rigid-ion Morse (force field) run on MnZnO2 in P3m1 finished: lowest Γ-point phonon frequency excluding acoustic modes (imaginary reported as negative) = 103.4 cm-1
r²SCAN run on β-WB in Cmcm, -0.75% uniaxial strain along [001] finished: volume = 10 A^3/atom [measured: unstrained WB (I41/amd): volume 10.27 Å³/atom (diffraction)]
GGA-PBE run on Cd1 Hg1 S2 in R3m, under uniaxial strain of -0.5% in the [112̄0] direction finished: lowest Γ-point phonon frequency excluding acoustic modes (imaginary reported as negative) = 31.43 cm-1
modified Tersoff (force field) run on lonsdaleite silicon, under uniaxial strain of +2.4% in the [11̄00] direction (remark: without LO-TO splitting) finished: highest phonon wavenumber at q = 0 (without LO–TO splitting) = 618 cm-1 [measured: unstrained Si (4-layer polytype, P63/mmc): highest zone-centre phonon 516 cm⁻¹ (powder, Raman at room temperature)]
PBE+D3(BJ) run on CsCl-type cesium auride in Pm3̄m finished: volume = 38 A^3/atom [measured: volume 38.60 Å³/atom (293 K, diffraction)]
r²SCAN run on Pt3 S1 Se7 Ti1 in Pm, under 3 GPa pressure (remark: doubtful) finished: density of states N(E) averaged over approximately EF ± 0.4 eV = 0.206 states/eV per atom
SevenNet-0 (machine-learned potential) run on Tl2O3 in R-3c finished: volume = 15 A^3/atom [measured: Tl2O3 (Ia-3): volume 14.65 Å³/atom (diffraction)]
DFT-LDA run on Ga2 P1 Sb1 in P4̄m2, at the lattice parameters of Ga₂AsSb finished: c44 = 47.22 GPa, ν (Hill average) = 0.198, polycrystalline longitudinal sound velocity = 4.629 km/s, aggregate shear-wave velocity VS = 2.840 km/s, Debye temperature from elastic constants = 319.3 K
PET-OMAD-S (machine-learned potential) run on InGaAl2N4 in P3m1 finished: E_form = -0.8 eV per atom
GGA-PBEsol run on C2 In1 V1 in R3m, +1.5% equibiaxial strain in (112̄0) finished: volume = 14 A^3/atom
HSE run on Al2 P1 Sb1 in R3m finished: computed direct gap Eg,dir = 1.112 eV
GLLB-SC run on Ge8 S1 Se7 in Cm, under uniaxial strain of -2.25% in the [010] direction finished: conduction-band effective mass = 0.26 m_e
GFN1-xTB (tight binding) run on As2 In3 P1 in Imm2 finished: GH = 17.27 GPa, Young's modulus (Voigt–Reuss–Hill average) = 47.10 GPa, ν (Hill average) = 0.363, Vickers hardness (empirical model) = 2.608 GPa, polycrystalline longitudinal sound velocity = 3.905 km/s, aggregate shear-wave velocity VS = 1.808 km/s
GGA-PBEsol run on Cd1 Ga3 O12 Sc3 Zn2 in Cm, under uniaxial strain of -2% in the [010] direction finished: first-shell Zn bond distance (max.) = 1.972 Å, mean transverse strain ε_trans = 0.672 %
PET-OMat-S (machine-learned potential) run on cobalt(II) selenide (CoSe) in P6₃/mmc, under 6 GPa pressure finished: lowest Γ-point phonon frequency excluding acoustic modes (imaginary reported as negative) = 106.3 cm-1
GGA-PBE run on Ge1 Si7 in R3m, at the lattice parameters of SnSi₇ finished: computed band gap = 0.6 eV
r²SCAN run on titanium monophosphide (TiP) in Fm3̄m, initial structure: C2/m (remark: doubtful: it includes the strain energy of another functional's geometry) finished: E_form = -1.2 eV per atom [measured: TiP (hexagonal, P63/mmc): formation enthalpy -283 kJ/mol (298 K)]
GGA-PBE run on O4 Te1 Zr1 in Cmmm (remark: without LO-TO splitting) finished: highest phonon wavenumber at q = 0 (without LO–TO splitting) = 659 cm-1
SevenNet-l3i5 (machine-learned potential) run on titanium mononitride (TiN), under uniaxial strain of +2% in the [001] direction (remark: without LO-TO splitting) finished: highest phonon wavenumber at q = 0 (without LO–TO splitting) = 497 cm-1
Tersoff (force field) run on zinc-blende SiGe, under uniaxial strain of +2% in the [111] direction finished: energy difference ΔE with respect to the unstrained lattice = 4.280 meV/atom, uniaxial stress (+ tensile, − compressive) = 3.208 GPa
GGA-PBEsol run on Ag1 Pt2 Ti1 in P4/mmm finished: mass density = 14.85 g cm⁻³, average nearest-neighbor distance = 2.764 Å, unit-cell edge length a = 4.001 Å, c = 3.814 Å, average Pt-site bond length (12 nearest neighbors) = 2.786 Å
PBEsol+D3 run on Ga4 S1 Se2 Te1 in P3m1 finished: volume = 25 A^3/atom
PBE+D3(BJ) run on Tl2Ga2SeTe3 in Pmm2, at 4.5 GPa finished: density of states N(E) averaged over approximately EF ± 0.2 eV = 0.422 states/eV per atom
SCAN run on Cu1 La2 Ni1 Sb4 in P4̄m2 finished: density of states N(E) averaged over approximately EF ± 0.2 eV = 0.394 states/eV per atom